Calculated properties

[MACE-MPA-0+D3(BJ) (machine-learned potential)] BrF3 (space group Cmc21), (001) plane strained biaxially by -0.5%: cell volume per atom = 17.6 Å³ per atom; vs observed: unstrained BrF3 (Cmc21): volume 16.07 Å³/atom (diffraction)
[PBEsol] NbPbS2 (space group P63/mmc) (remark: doubtful): DOS within ~0.2 eV of EF = 0.350 states/eV per atom
[r2SCAN] corundum-type Mg4Ta2O9 (space group P-3c1), +2.4% biaxial strain in the (11-20) plane: me* = 1.52 m_0
[r²SCAN+rVV10] ZnSnO3 (space group R32): hole effective mass (harmonic mean over directions) = 1.645 m_0
[rev-vdW-DF2] SnReSe4 (space group P-6m2), +3.6% shear strain between [11-20] and [1-100]: average nearest-neighbour interatomic distance = 2.641 Å, minimum first-shell distance around Re = 2.555 Å, distance from rhenium to the furthest atom in its first coordination sphere = 2.577 Å
[PET-OMat-S (machine-learned potential)] RuRhCo2Al4 (space group Pmm2), -0.8% uniaxial strain along [010]: cell volume per atom = 12.6 Å³ per atom
[rSCAN] defect chalcopyrite CdGa2Se4, (001) plane strained biaxially by -3%: hole effective mass (harmonic mean over directions) = 0.331 m_0
[LDA] In2GaN3 (space group Cc) (remark: doubtful: it includes the strain energy of another functional's geometry): formation energy per atom = -0.33 eV/atom
[PBE] LuPtCu4 (space group F-43m): formation energy per atom = -0.40 eV/atom
[rigid-ion Morse (force field)] Mg3Zn5O8 (space group P3m1), P3m1 configuration, 25% heteroatomic pairs: E − E(P3m1 order, 38% unlike pairs) = 0.119 meV/atom
[PBEsol] ZnGeN2 (space group R3m): cell length a = 3.183 Å, c lattice constant = 15.76 Å, mass density = 5.981 g/cm^3, average nearest-neighbour interatomic distance = 1.873 Å
[PBEsol] Zn3S2Se (space group P3m1), +1.5% biaxial strain in the (0001) plane: hole effective mass (harmonic mean over directions) = 0.362 m_0, strain energy = 3.659 meV/atom, average in-plane stress (tensile positive) = 2.155 GPa
[GLLB-SC] Mg2STe (space group P4/mmm), under 2 GPa pressure (remark: doubtful): hole effective mass (harmonic mean over directions) = 0.420 m_0
[GFN1-xTB (tight binding)] LiC6 (space group P6/mmm), +1.5% biaxial strain in the (0001) plane: DOS within ~0.2 eV of EF = 0.199 states/eV per atom, strain energy = 13.33 meV/atom, average in-plane stress (tensile positive) = 16.16 GPa
[PBEsol] GeSi11 (space group Cm), -0.8% biaxial strain in the (001) plane: calculated energy gap = 0.20 eV
[r²SCAN+D3(BJ)] Ba2PbSnO6 (space group P4/mmm), uniaxial strain ε = -0.5% along [110]: calculated energy gap = 0.00 eV
[LDA] Cu2CoSn (space group Fm-3m): net magnetic moment μ = 0.20 μ_B/atom
[r2SCAN] SnSi7 (space group Amm2), (001) plane strained biaxially by -1%: frequency of the lowest Γ-point optical mode (negative values denote imaginary frequencies) = 63.79 1/cm
[LDA (VWN)] CdAlInTe4 (space group I-4): calculated Eg^dir = 1.185 eV
[PBEsol] Mg3P2 (space group P-3m1), (0001) plane strained biaxially by +0.5%: frequency of the lowest Γ-point optical mode (negative values denote imaginary frequencies) = 159.0 1/cm, ⟨ε∞⟩ = 9.338, isotropically averaged refractive index n(λ → ∞) = 3.056
[PET-OMAD-S (machine-learned potential)] TaP (space group P-6m2) (remark: without LO-TO splitting): highest Γ-point phonon frequency = 371 1/cm; vs observed: TaP (I41md): highest zone-centre phonon 411 cm⁻¹ (single crystal, Raman at room temperature)
[GLLB-SC] InNO4 (space group P3221), uniaxial strain ε = -3% along [11-20]: calculated Eg^dir = 4.222 eV
[r²SCAN+D3(BJ)] beta-Ge3N4, under biaxial strain of +2% in the (0001) plane, other dimensions fixed: calculated energy gap = 2.21 eV
[PBEsol] Mo2IrCu (space group Pmm2), at 4 GPa: N(EF) = 0.683 states/eV per atom, mean Fermi velocity ⟨vF⟩ = 4.025 10⁵ m/s
[mBJ] AuGaGeSe4 (space group I-4) (remark: doubtful): hole effective mass (harmonic mean over directions) = 0.364 m_0
[LDA (VWN)] Co3Pd (space group Imm2), in the ferromagnetic phase: calculated energy gap = 0.00 eV
[PBEsol] Co2ZrSi2 (space group I4/mmm): cell volume per atom = 13.2 Å³ per atom
[HSE06@PBE] CdZn5S4Se2 (space group P3m1), +1.6% uniaxial strain along [1-100]: calculated Eg^dir = 2.213 eV
[r2SCAN] TaNbP2 (space group P3m1): DOS within ~0.4 eV of EF = 0.537 states/eV per atom
[PBEsol] La4Zr3O12 (space group R-3): cell length a = 5.805 Å, c lattice constant = 26.39 Å, mass density = 6.606 g/cm^3, average nearest-neighbour interatomic distance = 2.139 Å, minimum first-shell distance around La = 2.398 Å, distance from lanthanum to the furthest atom in its first coordination sphere = 2.530 Å
[r2SCAN] Ag: elastic stiffness c44 = 46.95 GPa, Poisson's ratio (Voigt–Reuss–Hill average) = 0.365, isotropic aggregate VP = 3.754 km/s, transverse acoustic velocity vT in polycrystalline form = 1.728 km/s, Debye temperature from elastic constants = 224.1 K; vs observed: C44 46.1 GPa (single crystal), Poisson's ratio 0.37 (fcc, annealed), longitudinal speed of sound 3.6 km/s (isotropic), transverse speed of sound 1660 m/s, Debye temperature 214 K (from elastic constants, from room-temperature elastic data)
[PBE] Rb3TiF7 (space group P4/mbm), uniaxial strain ε = -1.5% along [100]: c lattice constant = 6.060 Å, mass density = 3.506 g/cm^3, average nearest-neighbour interatomic distance = 2.263 Å, minimum first-shell distance around Rb = 2.825 Å, distance from rubidium to the furthest atom in its first coordination sphere = 3.127 Å, average transverse strain = 0.527 %; vs observed: unstrained Rb3TiF7 (K3SiF7 type, P4/mbm): a = 8.202, c = 5.979 Å; unstrained Rb3TiF7 (phase not stated): density 3.63 g/cm³